Computed values

Q: What does PBEsol+DMFT give for TiCo2As2 (P-3m1) (+0.5% uniaxial strain along [1-100])?
A: The theoretical bandgap is 0.00 eV.

Q: What does HISS give for Hf4IrRhCo2 (Amm2, #38)?
A: The theoretical bandgap is 0.00 eV.

Task: estimate the r²SCAN result for InGaS2Se (Cmc2_1, #36).
Answer: theoretical bandgap 1.94 eV

Task: estimate the r2SCAN0 result for Li6PO5I (F-43m, #216).
Answer: theoretical bandgap 8.10 eV

Q: What does AM05 give for Co6PtPd (Fm-3m, #225)?
A: The theoretical bandgap is 0.00 eV.

Q: What does r²SCAN give for ReSTe (F-43m) (+3% uniaxial strain along [110]) (remark: doubtful: the gap is so narrow that the bands may be crossed or inverted)?
A: The theoretical bandgap is 0.04 eV.

Task: estimate the HSE06+D3(BJ) result for La2OS2 (P4/nmm, #129).
Answer: theoretical bandgap 0.67 eV

Q: What does revPBE0 give for Lu2ScAuO6 (P-1, #2)?
A: The theoretical bandgap is 4.26 eV.

Task: estimate the SCAN+rVV10 result for Hf2Ti2Al3 (P6/mmm, #191) ([1-100] axis strained uniaxially by +3%).
Answer: theoretical bandgap 0.00 eV

Q: What does HSE06+D3(BJ) give for C2H6Hg (P2_1/c, #14)?
A: The theoretical bandgap is 5.18 eV.

Task: estimate the WC result for SnPtS2Te2 (Imm2, #44).
Answer: theoretical bandgap 0.00 eV

Task: estimate the r²SCAN result for Ga3AlNAs3 (R3m, #160).
Answer: theoretical bandgap 0.00 eV

Task: estimate the PBEsol+DMFT result for MnFeCd (Pnma, #62).
Answer: theoretical bandgap 0.00 eV

Task: estimate the B1WC result for delafossite ScCuO2 (R-3m, #166) (under biaxial strain of +1.5% in the (0001) plane).
Answer: theoretical bandgap 3.62 eV
Measurements on unstrained ScCuO2 (3-layer polytype, R-3m) find an optical gap of 3.88 eV (powder, UV-vis absorption spectra).

Q: What does PBEsol0 give for PbMn2F6 (P-31m) (spins alternating (0001) planes)?
A: The theoretical bandgap is 5.25 eV.

Q: What does r²SCAN give for PbTi4O9 (C2, #5) (cell parameters taken from PbGe4O9)?
A: The theoretical bandgap is 3.20 eV.

Q: What does HSE06 give for La2Zr2Se7 (Fd-3m, #227)?
A: The theoretical bandgap is 1.70 eV.

Q: What does HSE12s give for Mn5Fe (Cmmm)?
A: The theoretical bandgap is 0.00 eV.

Task: estimate the HSE06 result for GaBiTa2O8 (Cm, #8).
Answer: theoretical bandgap 3.94 eV

Task: estimate the GGA-PBEsol result for Ti4IrNi3 (R-3m, #166) (under biaxial strain of -0.8% in the (0001) plane).
Answer: theoretical bandgap 0.00 eV

Task: estimate the HSE06+D3 result for CS14 (R-3m, #166) (under 0.5 GPa pressure).
Answer: theoretical bandgap 3.57 eV

Q: What does SCAN+rVV10 give for B2Al5As4Bi3 (R3m) (at 4 GPa)?
A: The theoretical bandgap is 0.00 eV.

Q: What does LDA give for cubic perovskite LaCuO3 (under 4 GPa pressure)?
A: The theoretical bandgap is 0.00 eV.

Q: What does HSEsol+SOC give for Ti3GaC (Pm-3m)?
A: The theoretical bandgap is 0.00 eV.

Q: What does HSE06+D3(BJ) give for B4N2PAs (Pmm2, #25)?
A: The theoretical bandgap is 0.76 eV.

Q: What does PBEsol0 give for RbReO4 (I4_1/a, #88)?
A: The theoretical bandgap is 6.44 eV.

Q: What does MS2 give for ZrPd2Co (P4/mmm, #123)?
A: The theoretical bandgap is 0.00 eV.

Q: What does rev-vdW-DF2 give for ordered PtS0.2Se0.8Te (P3m1, #156) (under biaxial strain of +1% in the (0001) plane)?
A: The theoretical bandgap is 0.00 eV.

Task: estimate the r²SCAN result for LaCdGa (P63/mmc).
Answer: theoretical bandgap 0.00 eV

Task: estimate the DD-r2SCANH result for C2H9N11O8 (C2/c, #15) (under 0.5 GPa pressure).
Answer: theoretical bandgap 6.29 eV

Task: estimate the GGA-PBEsol result for CaAg2Se4 (I41/a).
Answer: theoretical bandgap 0.00 eV

Task: estimate the MS-PBEl result for Pd2BiTe (P-6m2) (-1.2% uniaxial strain along [1-100]).
Answer: theoretical bandgap 0.00 eV